How well do first-principles methods describe Au2PbP2 (Cmcm)?

Volume. Calculations give 20.23 Å³/atom with DFT-LDA, 21.05 Å³/atom with vdW-DF-cx, 21.68 Å³/atom with PET-OMat-S (machine-learned potential), 20.63 Å³/atom with PET-OMAD-S (machine-learned potential), 21.67 Å³/atom with DFT (PBE), 21.15 Å³/atom with DFT (r2SCAN), 20.63 Å³/atom with DFT (PBEsol), 20.83 Å³/atom with r2SCAN+rVV10, 21.72 Å³/atom with MACE-MPA-0 (machine-learned potential) and 21.15 Å³/atom with PET-MAD-S 1.6 (machine-learned potential). Measurements give 20.64 Å³/atom (diffraction).